Calculated properties

compound; symmetry; case; method; remark; result; expt.
Ni4MnC2P; I4/mcm; -; PBE; -; net moment 0.3 μB/atom; -
LiGaTe2; R3m; -; rev-vdW-DF2; -; volume 25 Å³/atom; -
CuAu-type Ga0.5In0.5As; -; +1% biaxial strain in (001), no Poisson relaxation; LDA; -; lowest optical phonon at the zone centre (negative if imaginary) 57.99 cm⁻¹; -
cubic PbZrO3; -; -; PBEsol; -; volume 14 Å³/atom; PbZrO3 (Pbam): volume 14.27 Å³/atom (100 K, diffraction)
MgLu2TiO6; P4/mmm; -; PW91; doubtful; hole mass (harmonic mean over directions) 1.263 m_e; -
tetragonal BaC2; I4/mmm; -; LAK; -; calculated band gap 2.0 eV; -
intermetallic IrCu2In; R3m; under an applied pressure of 2.5 GPa; r²SCAN; -; calculated band gap 0.0 eV; -
Pb2Sn4SSe5; Cm; -0.5% uniaxial strain along [001]; HSE06@PBE; doubtful: the step to a band edge, which was taken from another method's bands, may not hold here; calculated band gap 0.3 eV; -